GGA-PBEsol run on zinc-blende GaN [F-43m], -2% biaxial strain in the (110) plane finished: volume per atom = 11 Å³/atom; vs lab value: unstrained GaN (P63mc): volume = 11.52 Å³/atom (diffraction)
MS-B86bl run on Fr2AgAsCl6 [Fm-3m], -1.2% biaxial strain in the (001) plane finished: volume per atom = 31 Å³/atom
optB86b-vdW run on D019 Ir3W [P63/mmc] finished: volume per atom = 15 Å³/atom; vs lab value: volume = 14.35 Å³/atom (diffraction)
HSE12s run on intermetallic PdNiIn2 [Fm-3m] finished: volume per atom = 16 Å³/atom
GGA-PBEsol run on Na2SrMgBi2 [P-4m2] finished: volume per atom = 34 Å³/atom
r²SCAN run on Pt5In [P-62m], +1.6% biaxial strain in the (0001) plane finished: volume per atom = 16 Å³/atom
r²SCAN run on Cu3MgS2Te2 [R3m] finished: volume per atom = 22 Å³/atom
WC run on molybdenum vanadium nitride (MoVN) [P3m1] finished: volume per atom = 11 Å³/atom
r2SCAN+rVV10 run on r-BN [R3m], +1% uniaxial strain along [11-20] finished: volume per atom = 9 Å³/atom; vs lab value: unstrained BN (F-43m): volume = 5.91 Å³/atom (diffraction)
r2SCAN+rVV10 run on Cu2SiS3 [Cmc21], uniaxially strained by +2% along [100] finished: volume per atom = 17 Å³/atom
r2SCAN+rVV10+SOC run on ordered In0.2Ga0.8P0.4As0.6 [R3m], +1.2% equibiaxial strain in (0001) finished: volume per atom = 23 Å³/atom
PET-OMAD-S (machine-learned potential) run on TiGeO4 [P21/c] finished: volume per atom = 10 Å³/atom
HISS run on ordered KLi2P0.5Sb0.5 [Pmm2] finished: volume per atom = 25 Å³/atom
r²SCAN run on ordered Cd0.6Hg0.4S0.2Se0.8 [R3m] finished: volume per atom = 28 Å³/atom
MACE-MPA-0 (machine-learned potential) run on intermetallic Pd2NiSn [P4/mmm] finished: volume per atom = 15 Å³/atom
rVV10 run on NaH2N [P-421m] finished: volume per atom = 10 Å³/atom; vs lab value: NaH2N (Fddd): volume = 11.79 Å³/atom (diffraction)
rVV10 run on KH2I [P21/m] finished: volume per atom = 27 Å³/atom
r2SCAN+rVV10 run on intermetallic NiCuSn2 [P-3m1] finished: volume per atom = 17 Å³/atom
GGA-PBEsol run on barium silver phosphide (Ba2AgP) [R3m] finished: volume per atom = 36 Å³/atom
SevenNet-0+D3(BJ) (machine-learned potential) run on α-Zn2V2O7 [C2/c], -1.5% uniaxial strain along [001] finished: volume per atom = 13 Å³/atom; vs lab value: unstrained Zn2V2O7 (C2/m): volume = 12.71 Å³/atom (diffraction)
SCAN+rVV10 run on strontium hafnium fluoride (SrHfF6) [Fm-3m] finished: volume per atom = 21 Å³/atom; vs lab value: SrHfF6 (P21/c): volume = 15.94 Å³/atom (293 K, diffraction)
r²SCAN run on Co2NiGeSi2 [P4mm] finished: volume per atom = 11 Å³/atom
PET-OMat-S (machine-learned potential) run on lithium rhodium oxide (Li3RhO4) [Cmmm] finished: volume per atom = 9 Å³/atom
GGA-PBEsol run on intermetallic LaLu2Ga2 [Fmmm] finished: volume per atom = 25 Å³/atom
optB88-vdW run on SO2Cl2 [Fdd2], at 2 GPa finished: volume per atom = 19 Å³/atom
GGA-PBEsol run on Al4NP3 [R3m] finished: volume per atom = 18 Å³/atom
r²SCAN run on SnMo3Se8 [R-3] finished: volume per atom = 22 Å³/atom
HSE run on intermetallic SrAg2GaSn [Imm2] finished: volume per atom = 24 Å³/atom
DFT-LDA run on silver copper germanide (AgCu6Ge) [P-6m2] finished: volume per atom = 12 Å³/atom
HSE06+D3(BJ) run on ordered TiI0.5Cl0.5Br2 [Pm] finished: volume per atom = 28 Å³/atom
HSE run on intermetallic V4MoAl [P4/mmm] finished: volume per atom = 14 Å³/atom
HISS+SOC run on Be3Sr3SbAs2H3 [R3] finished: volume per atom = 17 Å³/atom